Computed values

ZnInGaO4 (R3m)
functional: HSE
calculated smallest direct gap: 3.04 eV
calculated Eg (with SOC): 3.02 eV
theoretical density: 6.39 g/cm3
decomposition energy (negative if stable): 21 meV per atom
lab value: ZnInGaO4 (R-3m): band gap 3.5 eV (single crystal); ZnInGaO4 (amorphous): density 5.9 g/cm³ (film, X-ray reflectivity)

LaNi3B (Imma), face: (0 1 0)
functional: r²SCAN
E_surf of the energetically most favourable (010) termination: 0.80 J m-2
work function of the most stable (010) termination: 2.53 eV

ZrCu2Si2 (I4/mmm)
functional: r²SCAN
formation energy: -0.50 eV per atom

antifluorite Li2O
functional: HSE
calculated smallest direct gap: 7.22 eV

TbTa2Os2 (I4/mmm), (101) surface
functional: r²SCAN
specific surface energy: 2.30 J m-2

Al2GeTe (I-42d), manganese dopant on an aluminum site (MnAl)
functional: r2SCAN+rVV10, against HSE06's band edges
acceptor ionization energy ΔEA from the valence band edge: 0.52 eV
deepest defect level measured from the nearest band edge: 0.52 eV

AlSb (F-43m)
functional: HSE
calculated smallest direct gap: 2.24 eV
lab value: smallest direct gap 2.3 eV

Ca4Al6O13 (I-43m), (110) facet
functional: r²SCAN
remark: may be polar
specific surface energy: 1.64 J m-2

Sr3Ga2As4 (C2/c), temperature: 300
functional: r²SCAN
highest principal lattice thermal conductivity (LTC) at 300 K from an r2SCAN phonon BTE calculation: 1.71 W/(m·K)
average lattice thermal conductivity κL at 300 K without isotope scattering (Boltzmann transport equation, r2SCAN): 1.55 W/(m·K)
relative weight of four-phonon processes in the scattering of heat-conducting phonons at 300 K (r2SCAN Boltzmann transport): 10.0 %
phonon mean free path at which the normalized cumulative κL reaches 0.5 (BTE with r2SCAN, T = 300 K): 30.5 nm
lattice thermal conductivity along the a axis at 300 K from the Boltzmann transport equation with r2SCAN: 1.55 W/(m·K)
b-axis κl at T = 300 K obtained by solving the BTE with the r²SCAN functional: 1.71 W/(m·K)

VMoO2 (R-3m)
functional: r²SCAN
cell volume per atom: 9.9 Å^3/atom

Ti2ReRu (P4/mmm)
functional: r²SCAN
net magnetic moment μ: 0.00 Bohr magnetons per atom

KDySe2 (R-3m)
functional: HSE
remark: 4f levels left out
calculated energy gap: 2.70 eV

SF4 (P2_12_12_1)
functional: HSE
calculated energy gap: 6.74 eV

V (Pm-3m), NM calculation
functional: r²SCAN
cell volume per atom: 13.4 Å^3/atom
lab value: V (Im-3m): volume 13.78 Å³/atom (diffraction)

YPdCd2 (Cmcm)
functional: r²SCAN
theoretical density: 8.10 g/cm3
decomposition energy (negative if stable): -20 meV per atom
cohesive energy per atom: 3.18 eV per atom
DOS(EF): 0.40 per eV per atom

Mg2MnIr5B2 (P4/mbm)
functional: r²SCAN
shear elastic modulus: 115 GPa
Young's modulus: 294 GPa

Cu2CdGeTe4 (I-42m)
functional: GGA-PBEsol
net magnetic moment μ: 0.00 Bohr magnetons per atom

beta-DyAl3 (R-3m), (0001) facet
functional: GGA-PBEsol
work function Φ: 4.09 eV

wurtzite ZnS (P63mc), Fe on Zn's site
functional: the study of a defect (r2SCAN, against HSE06's band edges)
ΔHf of the defect at EF = E_VBM + Eg/2 in its most favorable growth limit: 0.28 eV

Heusler MgNi2Sn, (110) facet, slab: large
functional: RPBE
DFT-RPBE adsorption energy E_ads of H: -0.45 eV
DFT-RPBE adsorption energy E_ads of S: -1.77 eV
difference in energy of adsorption (H minus S) at the GGA-RPBE level: 1.33 eV

Pb8MnZr7O24 (Pm-3m)
functional: r2SCANh
net magnetic moment μ: 0.00 Bohr magnetons per atom

Sc3InO6 (R-3)
functional: r²SCAN
cell volume per atom: 12.3 Å^3/atom

Sr4Ta3O10 (I4/mmm)
functional: r2SCAN+rVV10
bulk modulus B: 176 GPa

PdSi15C16 (I-42m)
functional: r²SCAN
net magnetic moment μ: 0.00 Bohr magnetons per atom

Cd2ZnTe3 (Cc)
functional: an optimally tuned hybrid (PBE-based)
tuned short-range Hartree–Fock exchange fraction: 34.2 %
quadratic spread of the Wannier function used to tune the functional: 3.46 Å²

Ta2ZnGa5 (P-4m2), (112) facet
functional: RPBE
remark: on (112), next to Ga, Ta and Zn
dissociative adsorption barrier of gas-phase N2 (RPBE): 1.62 eV
RPBE activation energy for N2* dissociation: 2.29 eV
transition-state energy ETS for dissociative adsorption of N2 with the RPBE functional: 1.62 eV

Heusler Ru2TaGa (Fm-3m), (331) facet
functional: r2SCAN+rVV10
work function Φ: 4.55 eV

Sr16Mn7RhMo8O48 (P1)
functional: r2SCAN+U
formation energy: -2.61 eV per atom

LiSmW2O8 (P-1), (10-1) facet
functional: r²SCAN
specific surface energy: 0.61 J m-2

Ta8Nb3W2 (P-1), (021) facet
functional: r²SCAN
specific surface energy: 2.62 J m-2

NaGaTe2 (I4/mcm), neutral vacancy on the sodium sublattice (VNa)
functional: r²SCAN
energy to create a vacancy of the most electropositive constituent: 2.15 eV
change in net spin moment caused by a single vacancy: 0.00 μ_B

Ba2MnGe2O7 (P-421m)
functional: HSE06 (on a learned potential's structures, which DFT didn't relax again where its forces were small, with any size correction from that potential's own relaxations, and in HSE06's lattice)
HSE06 migration barrier of interstitial Cu along the lowest-energy path: 0.83 eV